First-principles data

## BPS4 (I222), neutral B vacancy, under +2.4% of biaxial strain in the (001) plane, 36-atom cell, from the pure elements
MACE-MPA-0+D3(BJ) (machine-learned potential) results
defect formation energy: 2.8 eV

## CsAl₃ (F222), Pb atom occupying an Al lattice site (4-fold site), 1 out of 18
GGA-PBE results
substitution energy: 0.1 eV

## (101̄0) ScInGa₂O₆ surface (P3̄m1), t_film = 5.7 Å
GGA-PBEsol results
mean distance to the nearest neighbour: 1.942 Å
distance between the film's outermost nuclei: 4.951 Å
shortest distance between two atoms: 1.801 Å

## CoAgAs₄ (P2₁/c), neutral Co vacancy defect, cell size N_atoms = 24
GGA-PBE results
density of states within about 0.4 eV of the Fermi level: 0.438 states/eV per atom

## (001) ordered Hf₀.₅Zr₀.₅O₂ surface (P2₁), t_film = 10.5 Å
HSE06@PBE results
calculated smallest direct gap: 3.680 eV

## Na₃BiSe₄ (I4̄3m), Ge atom occupying a Bi lattice site, 1 out of 4
LDA results
calculated widest gap near the Fermi level: 1.067 eV
calculated gap between filled and empty levels: 0.000 eV

## pyrite-type CdS2 (Pa-3), (001) surface, 15.7 Å film
HSE06@PBE results
calculated smallest direct gap: 2.424 eV

## ZrGeO₄ (I4̄m2)
r²SCAN results
calculated smallest direct gap: 3.988 eV

## HfTiN (Pmn21), (010) surface, 10.4 Å film
GGA-PBE results
work function: 3.7 eV

## (001) rutile TiO₂ surface, t_film = 5.9 Å
PW91 results
remark: doubtful: it includes the strain energy of another functional's geometry
surface energy: 0.9 J/m²
expt.: TiO2 (rutile, P42/mnm): mean surface energy 2.2 J/m² (surface enthalpy)

## AlIn₂GaN₄ (P4̄2m)
PBE+D3 results
energy of mixing from AlIn3N4 and AlGa3N4 in the P-43m structure: 23.03 meV/atom

## Ru2PtCoAl2 (P4mm), (110) surface, 6.2 Å film
r²SCAN results
remark: doubtful: it includes the strain energy of another functional's geometry
surface energy: 2.1 J/m²

## ordered Hf₀.₅Zr₀.₅Si (P2₁/m)
optB88-vdW results
remark: doubtful: it includes the strain energy of another functional's geometry
energy of formation: -0.8 eV per atom

## CoCl2 (P-3m1), sheet, 3 layers
LDA (VWN)+U results
largest spin moment on one atom: 2.664 μB

## BeGeAs₂ (R3m), B atom occupying a Be lattice site, 1 out of 7
GGA-PBE results
density of states within about 0.4 eV of the Fermi level: 0.118 states/eV per atom

## ordered Sn₀.₅Ge₀.₅O₂ (P4̄2₁m)
GGA-PBEsol results
lattice constant a: 4.599 Å
lattice constant c: 6.117 Å
density: 6.556 g/cm³
mean distance to the nearest neighbour: 1.927 Å
shortest distance between two atoms: 1.903 Å

## (112̄0) AlYO₃ surface (P3m1), t_film = 6.6 Å
GGA-PBE results
electron affinity: 1.3 eV

## Ga2NAs (P-4m2), neutral Ga-on-As antisite, 32-atom cell
GGA-PBE results
mean outward shift of the defect site's first shell of neighbours: 0.075 Å
largest shift of a host atom: 0.287 Å

## GaAl₂N₃ (P3m1)
GGA-PBEsol results
lattice constant a: 3.124 Å
lattice constant c: 7.652 Å

## paraguanajuatite (Bi₂Se₃), free-standing 2D crystal, 1 monolayer
LDA results
calculated smallest direct gap: 1.236 eV
expt.: Bi2Se3 (tetradymite-type, 6 quintuple layers, R-3m): optical gap 0.5 eV (few layers, film, 6 layers, optical absorption)

## Ti₂Ni₂Cu₂Al₉ (P3m1)
GGA-PBE results
density of states within about 0.4 eV of the Fermi level: 0.471 states/eV per atom

## BaSrAu₄O₈ (I4̄)
PBE+D3 results
calculated band gap: 1.4 eV

## HfSiO₄ (I4₁md)
r²SCAN results
remark: doubtful: the cell and its end members may not have kept one structure
energy of mixing from SiO2 and HfO2 in the P42/mnm structure: 174.5 meV/atom

## In₃TeSeS (Cm), free-standing 2D crystal, 2-layer
r²SCAN+D3(BJ)-ATM results
remark: doubtful
ionization potential: 5.6 eV

## MgS (P6₃mc)
PBE+D3 results
calculated widest gap near the Fermi level: 3.598 eV
calculated gap between filled and empty levels: 3.598 eV

## (112̄0) ThPb surface (R3̄m), t_film = 5.2 Å
GGA-PBEsol results
density of states within about 0.2 eV of the Fermi level: 1.216 states/eV per atom

## ZrC (P6₃/mmc), N atom occupying a C lattice site, 1 out of 16
GGA-PBEsol results
lattice constant a: 3.852 Å
lattice constant c: 4.665 Å
mean distance from the doped site to its 5 nearest neighbours: 2.259 Å
change in volume per atom: -0.599 %

## (110) zincblende GaN surface, t_film = 6.3 Å
PBE0@PBE results
calculated band gap: 3.6 eV
expt.: bulk GaN (zincblende, F-43m): band gap 3.3 eV (0 K)

## TaNbS₂Se₂ (P6̄m2), neutral Nb vacancy defect, supercell size: 24 atoms, reference: pure elements
PET-MAD-S 1.6 (machine-learned potential) results
remark: doubtful: it includes the strain energy of another functional's geometry
defect formation energy: 6.0 eV

## ZrO2 (P42/nmc), Ti substituting for Zr, 1 in 8
GGA-PBEsol results
remark: doubtful: the cells may differ in a second way, such as a distortion that only some of them made, so their differences needn't come from the stated change
lattice constant a: 3.588 Å
lattice constant c: 5.076 Å

## ordered Zr₀.₅Ti₀.₅Ta₆ (R3̄)
PET-OMAD-S (machine-learned potential) results
elastic constant C44: 22.12 GPa
highest zone-centre vibration of the computed cell: 200.8 cm⁻¹
energy of mixing from TiTa6 and ZrTa6 in the R-3 structure: 1.647 meV/atom

## (100) ZrSe₂ surface (Pca2₁), t_film = 13.3 Å
GGA-PBEsol results
electron affinity: 3.3 eV
expt.: ZrSe2 (P-3m1): electron affinity 5.02 eV ((001) face, photoemission threshold minus known band gap)